Simulation summary

r2SCAN+D3(BJ)-ATM gives Cl incorporated on the Se sublattice (site 4 of 5) in Ga7AlTe3Se5 (P3m1) (6.67% Cl) (remark: doubtful) a net spin moment of the cell of 0.271 μB and a largest spin moment on one atom of 0.024 μB.
HSEsol gives Co3PtNi3(0001) (P63/m) (10.2 Å film) (remark: doubtful: it includes the strain energy of another functional's geometry) a surface energy of 1.65 J/m2.
r²SCAN predicts that CaZn3Al(1 0 0) (I4mm) (4.2 Å film) has a mean distance to the nearest neighbour of 2.596 Å, a distance between the film's outermost nuclei of 2.626 Å and a shortest distance between two atoms of 2.491 Å.
r2SCAN+D3(BJ) predicts that Hg incorporated on the Zn sublattice in SrZn2O3 (Immm) (1 in 18) has a substitution energy of 3.38 eV.
MACE-MPA-0 (machine-learned potential) predicts that a neutral O-site vacancy (site 4 of 5) in Cs2Al2P2O9 (P-1) (45-atom cell, from the pure elements) has a defect formation energy of 4.29 eV.
r²SCAN gives ZrHg (P4/mmm) a lattice constant a of 3.155 Å, a lattice constant c of 4.268 Å, a density of 11.41 g/cm³, a mean distance to the nearest neighbour of 3.087 Å and a mean distance from Zr to its 12 nearest neighbours of 3.110 Å. As measured, it has a = 3.15, c = 4.17 Å (tetragonal, AuCu type).
LDA predicts that Pb incorporated on the Ti sublattice in NiAs-type TiSe (1 in 18) has a density of states within about 0.4 eV of the Fermi level of 0.790 states/eV per atom.
r2SCAN+SOC predicts that a neutral La-site vacancy (next to 12 Cu and 4 La) in La3Cu8Zn (P3m1) (36-atom cell, from the pure elements) (remark: doubtful: it includes the strain energy of another functional's geometry) has a defect formation energy of 0.55 eV.
r2SCAN+D3(BJ) gives As incorporated on the P sublattice in InGaPSb (I212121) (1 in 8) a substitution energy of 0.02 eV.
HSE gives the (100) surface of ZrMoN (P4/nmm) (6.4 Å film) a calculated band gap of 0.00 eV.
r2SCAN+SOC gives RhPt8Pd2(1 0 0) (C2/m) (13.6 Å film) a work function of 4.99 eV.
GGA-PBEsol predicts that a (10-11)-oriented film of Rb2HfCl6 (about 12 Å thick ({111} on the underlying cubic axes)) has an ionization energy of 6.89 eV.
LDA gives MgHgZn2S4 (R3m) (remark: doubtful: it includes the strain energy of another functional's geometry) an energy of formation of -0.83 eV/atom.
HSE gives the (10-10) surface of MgCd2Zn3S6 (P31m) (17.6 Å film) an electron affinity of 3.57 eV.
AM05 gives Sb incorporated on the Si sublattice in Mg2SiO4 (P-3m1) (1 in 6) a net spin moment of the cell of 0.999 μB and a largest spin moment on one atom of 0.219 μB.
r²SCAN predicts that Sr4LiHgPd8Sb6 (I-42m) has an energy of formation of -0.83 eV/atom.
HSE predicts that a neutral H interstitial in Y4Pd3Ge (Pmm2) (32-atom cell) has a density of states within about 0.4 eV of the Fermi level of 0.516 states/eV per atom.
r²SCAN predicts that Pd2TeSe2S (P21) has a density of states within about 0.4 eV of the Fermi level of 0.340 states/eV per atom.
GGA-PBEsol gives V6IrAu (Pm-3) a density of states within about 0.4 eV of the Fermi level of 1.072 states/eV per atom, a shear modulus (Hill average) of 107.5 GPa, a Young's modulus (Hill average) of 279.7 GPa, an elastic constant C11 of 426.8 GPa, an elastic constant C12 of 138.0 GPa and an elastic constant C44 of 88.10 GPa.
r2SCAN+D3(BJ) gives S incorporated on the As sublattice (site 2 of 2) in ordered InP0.4As0.6 (F222) (1 in 9) a calculated widest gap near the Fermi level of 0.389 eV and a calculated gap between filled and empty levels of 0.000 eV. Experimentally, InP0.4As0.6 (alloy, F-43m) has a band gap of 0.79 eV (film, 77 K, photoluminescence).
HSE predicts that ScSi(0 0 1) (Pnma) (5.3 Å film) has a density of states within about 0.2 eV of the Fermi level of 0.665 states/eV per atom.
GGA-PBEsol gives Fe2PtB2 (P4/mbm) a volume of 9.5 Å³/atom.
r²SCAN gives Pb incorporated on the Sb sublattice in Sr2Pd4P3Sb (P-4m2) (1 in 4) a lattice constant a of 4.339 Å, a lattice constant c of 10.33 Å, a mean distance from the doped site to its 4 nearest neighbours of 2.717 Å and a change in volume per atom of 0.376 %.
PET-OMAD-S (machine-learned potential) predicts that Pd6In5Sn3 (Cm) has a bulk modulus of 95 GPa.